Task: estimate the rVV10 result for Hf4PtS6Se4 (P3m1).
Answer: electron effective mass m* 0.60 mₑ

Task: estimate the MACE-MPA-0 (machine-learned potential) result for trigonal Mg2Cs2Si2O7 (P-31m, No. 162) (remark: without LO-TO splitting).
Answer: highest optical phonon frequency at Γ 838 cm^-1

Q: What does vdW-DF3-opt2 give for WAlO4 (Cmmm) (remark: doubtful: it includes the strain energy of another functional's geometry)?
A: The total energy with respect to the C2/m structure is 41.31 meV atom⁻¹.

Task: estimate the PBEsol result for orthorhombic AlRu (Amm2, No. 38).
Answer: DOS within ~0.2 eV of EF 0.729 states/eV per atom

Q: What does PBEsol give for orthorhombic CoSi (Pnma, No. 62) ((001) in-plane biaxial strain of +1.2%)?
A: The average volume per atom is 11.4 Å^3/atom.

Task: estimate the HSE06 result for triclinic AgCaI5Br (P1, No. 1) (constrained to the SrAgI5Br lattice).
Answer: calculated band-gap energy 0.00 eV

Q: What does AM05 give for rhombohedral La2BCl (R-3m, No. 166)?
A: The average volume per atom is 24.7 Å^3/atom.

In the lab, unstrained CaTe (Fm-3m) shows an optical gap of 4.1 eV.
Q: What does PBEsol+D3(BJ) give for rock-salt CaTe ((001) in-plane biaxial strain of -3.6%)?
A: The calculated band-gap energy is 0.97 eV.

Task: estimate the HSE06 result for trigonal YCsSe2 (P-3m1, No. 164).
Answer: calculated band-gap energy 2.83 eV

Q: What does r2SCAN give for monoclinic Al2LiS3I (Cm, No. 8)?
A: The formation enthalpy is -1.31 eV atom⁻¹.

Task: estimate the HSE06 result for monoclinic CaSrRa2Br8 (C2/m, No. 12) (+3% [010] uniaxial strain, lateral dimensions fixed).
Answer: calculated smallest direct gap 5.189 eV, strain energy 3.355 meV atom⁻¹ and stress along the uniaxial loading direction (positive for tension) 0.947 GPa

Q: What does PET-OMat-S (machine-learned potential) give for RbCrSe2 (R3m)?
A: The formation enthalpy is -0.68 eV atom⁻¹.

As measured, unstrained Ba2MnTeO6 (Fm-3m) has a volume of 13.82 Å³/atom (2 K, diffraction).
Task: estimate the HSE06 result for Ba2MnTeO6 (Fm-3m) (-1.5% biaxial strain in the (001) plane) (remark: not the ground state).
Answer: average volume per atom 13.7 Å^3/atom

In experiments on unstrained CoPdO2 (delafossite, R-3m), the highest zone-centre phonon is 730 cm⁻¹ (single crystal).
Q: What does PBEsol give for delafossite CoPdO2 (R-3m, No. 166) ((10-10) in-plane biaxial strain of +1.6%) (remark: without LO-TO splitting)?
A: The highest optical phonon frequency at Γ is 651 cm^-1.

Task: estimate the PBEsol result for Rb2SrCdAs2 (P-4m2).
Answer: formation enthalpy -0.61 eV atom⁻¹

Task: estimate the PBEsol result for trigonal Al2LaCaSi2 (P-3m1, No. 164).
Answer: average volume per atom 21.9 Å^3/atom